Simulation summary

fluorite-type lead fluoride, (111) plane strained biaxially by -3%
functional: LDA
atomic volume: 15.8 A^3/atom
experimental value: unstrained PbF2 (Fm-3m): volume 17.38 Å³/atom (diffraction)

AgBiCl4 (C2/m)
functional: PBE+D3(BJ)
atomic volume: 27.6 A^3/atom

aluminum antimonide (R-3m), under 8 GPa pressure
functional: rSCAN
atomic volume: 20.4 A^3/atom
experimental value: AlSb (F-43m) at ambient pressure: volume 28.86 Å³/atom (diffraction)

NiAl (R-3m), -0.8% biaxial strain in the (0001) plane
functional: PET-OMat-S (machine-learned potential)
atomic volume: 12.4 A^3/atom
experimental value: unstrained NiAl (Pm-3m): volume 11.96 Å³/atom (diffraction)

CdHg4Se5 (I-4m2)
functional: PBE+D3(BJ)
atomic volume: 29.6 A^3/atom

Ti2Ag (I4/mmm), under 1.5 GPa pressure
functional: GGA-PBEsol
atomic volume: 16.4 A^3/atom

NiCu (Pmmn)
functional: MACE-MPA-0 (machine-learned potential)
atomic volume: 11.3 A^3/atom

Cd4SeTe3 (P3m1), -1% biaxial strain in the (0001) plane
functional: bond-order (force field)
atomic volume: 31.9 A^3/atom